First-principles data

PBEsol+D3(BJ) gives Mg<sub>2</sub>PSb<sub>3</sub> in Cmc2<sub>1</sub> (remark: doubtful: it includes the strain energy of another functional's geometry) a formation energy of 0.1 eV/atom.
GGA-PBEsol predicts that CaWMnP₂ in I4̄m2 has an electronic DOS in a window of about ±0.2 eV centered on the Fermi energy of 0.653 states/eV per atom, a spin polarization near the Fermi level of -1.04 % and a largest local magnetic moment (spin contribution) of 2.204 μ_B.
MACE-MPA-0 (machine-learned potential) gives Fe3Co4Ga in P4/mmm a formation energy of -0.1 eV/atom.
r²SCAN gives Pu<sub>2</sub>Au<sub>2</sub>In in P4/mbm (remark: not the ground state) a magnetic moment per atom of 2.2 μB per atom.
r²SCAN predicts that IrAlCoCu in P3m1 has an electronic DOS in a window of about ±0.2 eV centered on the Fermi energy of 0.741 states/eV per atom, a Fermi velocity averaged over the Fermi surface of 3.210 10⁵ m/s, a spin polarization near the Fermi level of -30.52 % and a largest local magnetic moment (spin contribution) of 1.581 μ_B.
EAM (force field) predicts that Cu<sub>8</sub>Al in C2/m has a Hill shear modulus of 25.49 GPa, an E<sub>Hill</sub> of 70.40 GPa, a Poisson's ratio (Voigt–Reuss–Hill average) of 0.381, a longitudinal wave velocity of the polycrystalline aggregate of 4.064 km s⁻¹, a S-wave velocity of the polycrystalline material of 1.784 km s⁻¹ and an elastic Debye temperature θ<sub>D</sub> of 259.6 K.
GGA-PBEsol predicts that CrMg6 in Fm-3m (remark: not the ground state) has an electronic DOS in a window of about ±0.2 eV centered on the Fermi energy of 0.535 states/eV per atom, a Hill shear modulus of 20.46 GPa, an E<sub>Hill</sub> of 51.96 GPa, a C<sub>11</sub> of 49.94 GPa, a C<sub>12</sub> of 31.40 GPa and a C<sub>44</sub> of 34.50 GPa.
HSE03 predicts that FePb4 in P4/mcc has a magnetic moment per atom of 0.6 μB per atom.
BEEF-vdW gives TaV2Ni6Zn3 in Cmmm a mean atomic volume of 13 Å³ per atom.
r²SCAN+D3(BJ)+SOC predicts that WMoAuAl<sub>5</sub> in Pmm2 has a formation energy of -0.3 eV/atom.
GGA-PBEsol predicts that KVO<sub>2</sub> in C2/m (using the KCrO<sub>2</sub> cell parameters) has an electronic DOS in a window of about ±0.4 eV centered on the Fermi energy of 0.696 states/eV per atom and a largest local magnetic moment (spin contribution) of 1.564 μ_B.
r²SCAN+rVV10 predicts that TaReTe<sub>4</sub> in Pmma has an electron effective mass m* of 1.41 m_e.
optB88-vdW gives V2Pd3Pt3 in Fmmm (remark: doubtful: it includes the strain energy of another functional's geometry) a formation energy of -0.3 eV/atom.
MS-PBEl gives U<sub>2</sub>CoS<sub>5</sub> in C2/c an electronic DOS in a window of about ±0.4 eV centered on the Fermi energy of 1.153 states/eV per atom, a spin polarization near the Fermi level of 97.33 % and a largest local magnetic moment (spin contribution) of 1.914 μ_B.
r²SCAN gives CaCdOS in P63mc an orientationally averaged effective hole mass (harmonic average) of 0.570 m_e.
HSE gives Mg<sub>4</sub>Pt<sub>3</sub>In in P4/mmm a calculated energy gap of 0.0 eV.
GGA-PBEsol gives Zr<sub>6</sub>CN<sub>4</sub>O in C2 a mean atomic volume of 12 Å³ per atom.
rigid-ion Morse (force field) gives ZnZrO<sub>3</sub> in R3c a Hill shear modulus of 98.86 GPa, an E<sub>Hill</sub> of 250.7 GPa, a C<sub>11</sub> of 308.9 GPa, a C<sub>12</sub> of 114.3 GPa, a C<sub>13</sub> of 123.3 GPa and a C<sub>33</sub> of 283.7 GPa.
rVV10 gives C6H8N2 in P21/c an orientationally averaged effective hole mass (harmonic average) of 1.641 m_e.
Measurements on unstrained MnPd (CuAuI type, P4/mmm) find an ordered moment of 4.4 μB (for Mn, 298 K, neutron diffraction). r²SCAN gives CsCl-type MnPd (biaxial ε<sub>∥</sub> = -2%, (111) plane) (remark: not the ground state) an electronic DOS in a window of about ±0.2 eV centered on the Fermi energy of 0.501 states/eV per atom, a spin polarization near the Fermi level of -46.17 %, a largest local magnetic moment (spin contribution) of 4.122 μ_B, a strain energy of 10.31 meV/atom and an average in-plane stress (σ<sub>xx</sub> + σ<sub>yy</sub>)/2 (tensile > 0) of -5.712 GPa.
GGA-PBEsol predicts that NaLi<sub>2</sub>MoO<sub>4</sub> in P-42c has an absorption edge at α = 10 μm⁻¹ of 4.436 eV, a reflectance at 589 nm of 10.16 %, a n(589 nm) of 1.924, an optical extinction coefficient at a wavelength of 589 nm of 0.131, a n(193 nm) of 2.185 and an optical extinction coefficient at a wavelength of 193 nm of 0.854.
PBE+U predicts that LuGd<sub>3</sub>Mn<sub>2</sub>Ga<sub>6</sub> in C2/m has a mean atomic volume of 20 Å³ per atom.
HSE gives BaSiSb<sub>2</sub>O<sub>8</sub> in C2/m a calculated energy gap of 3.8 eV.
HSE06+D3 gives C2H8CdI2N4Se2 in P21/c a mean atomic volume of 17 Å³ per atom.
M05-2X predicts that Ga<sub>7</sub>AlAs<sub>2</sub>Sb<sub>6</sub> in Pm (biaxial ε<sub>∥</sub> = +0.8%, (001) plane) has a calculated minimum direct band gap of 2.532 eV.
r²SCAN predicts that Mn<sub>2</sub>Cr<sub>3</sub>AlS<sub>8</sub> in R-3m has an a of 7.147 Å, a c of 17.46 Å, a ρ of 3.542 g/cm3 and a mean nearest-neighbour distance of 2.394 Å.
MACE-MPA-0 (machine-learned potential) gives Hg3Zn2CdS3Se3 in Cm a mean atomic volume of 26 Å³ per atom.
As measured, PtO (P42/mmc) has a volume of 12.34 Å³/atom (diffraction). GGA-PBEsol gives PtO in P6<sub>3</sub>mc a mean atomic volume of 12 Å³ per atom.
r²SCAN predicts that TiVN<sub>2</sub> in C2/m (+0.75% strain applied along the [001] axis) has a distance from titanium to the furthest atom in its first coordination sphere of 2.154 Å and a ⟨ε<sub>⊥</sub>⟩ of -0.180 %.
MS2 predicts that Sc<sub>2</sub>ZrPd in P4/mmm has an electronic DOS in a window of about ±0.2 eV centered on the Fermi energy of 1.077 states/eV per atom and a Fermi velocity averaged over the Fermi surface of 3.045 10⁵ m/s.
MACE-MPA-0 (machine-learned potential) gives CaY<sub>3</sub>Al<sub>8</sub> in R3m (biaxial ε<sub>∥</sub> = -2%, (0001) plane) a mean atomic volume of 20 Å³ per atom.
HSE gives Cu2CdSnS2Se2 in P1 (P1 order with 50% unlike pairs) a calculated energy gap of 0.7 eV.